[PET-OMat-S (machine-learned potential)] monoclinic KNaH4N2 (space group Pm): average volume per atom = 12.7 Å^3/atom
[r2SCAN] rhombohedral NbGe2Sb (space group R3m): average volume per atom = 20.7 Å^3/atom
[MACE-MPA-0 (machine-learned potential)] tetragonal Pb2Zr2Ni3O8 (space group I4/mmm) (remark: doubtful: it relaxed to a cell whose proportions differ from the given one's by over 8%): average volume per atom = 16.0 Å^3/atom
[PBE] rhombohedral Sn5Si9 (space group R3m), ε_[11-20] = -1.2%, uniaxial: average volume per atom = 25.5 Å^3/atom
[PET-MAD-S 1.6 (machine-learned potential)] HfSi5N8 (space group I-4): average volume per atom = 10.5 Å^3/atom
[SevenNet-l3i5 (machine-learned potential)] KLiTa2O6 (space group R3): average volume per atom = 15.7 Å^3/atom
[r2SCAN] tetragonal Ba2TiPbO6 (space group P4/mmm), pressure: 5 GPa: average volume per atom = 13.8 Å^3/atom
[LDA] rhombohedral iron sesquisulfide (space group R-3c): average volume per atom = 12.9 Å^3/atom
[PBE+D3(BJ)] trigonal NbWSSe3 (space group P3m1): average volume per atom = 19.8 Å^3/atom
[PBEsol] hexagonal W4Mo3N7 (space group P-6m2), biaxial ε∥ = -1.2%, (11-20) plane: average volume per atom = 9.9 Å^3/atom
[PBE] rhombohedral HfGe4SiN8 (space group R3m): average volume per atom = 10.8 Å^3/atom
[PBEsol] monoclinic Ge2CO6 (space group C2), biaxial ε∥ = -0.8%, (001) plane: average volume per atom = 11.0 Å^3/atom
[rVV10] AgInTcCl6 (space group R3): average volume per atom = 23.8 Å^3/atom
[PBE] cubic niobium subcarbide (space group Fd-3m): average volume per atom = 14.2 Å^3/atom
[PBEsol] hexagonal manganese diboride (space group P6/mmm): average volume per atom = 7.4 Å^3/atom [measured: volume = 7.93 Å³/atom (diffraction)]
[PBE] orthorhombic Sn2CSe6 (space group C222), pressure: 4.5 GPa: average volume per atom = 30.1 Å^3/atom
[PBE] monoclinic Hf2ZrTiO8 (space group P2): average volume per atom = 13.6 Å^3/atom
[MACE-MPA-0 (machine-learned potential)] RuIrO4 (space group P-421m), -1.5% biaxial strain in the (110) plane: average volume per atom = 10.8 Å^3/atom
[PBE] tetragonal BaPbTi2O6 (space group I4mm), biaxial ε∥ = +2%, (110) plane: average volume per atom = 14.4 Å^3/atom
[Vashishta (force field)] β-quartz silicon dioxide, ε_[11-20] = +1%, uniaxial: average volume per atom = 13.4 Å^3/atom [measured: unstrained SiO2 (P6222): volume = 13.23 Å³/atom (diffraction)]
[PET-MAD-S 1.6 (machine-learned potential)] trigonal Pb2GeSe3 (space group P-3m1), P-3m1 chemical order, 17% hetero-pairs: average volume per atom = 27.1 Å^3/atom
[PBE+D3(BJ)] trigonal zirconium(IV) telluride (space group P-3m1), biaxial ε∥ = +0.5%, (0001) plane: average volume per atom = 28.3 Å^3/atom
[LDA] trigonal Sn3Ge4C (space group P3m1), biaxial ε∥ = -2.25%, (10-10) plane: average volume per atom = 22.0 Å^3/atom
[SevenNet-0 (machine-learned potential)] monoclinic cadmium sulphite (space group P21/m) (remark: doubtful: it relaxed to a cell whose proportions differ from the given one's by over 8%): average volume per atom = 13.7 Å^3/atom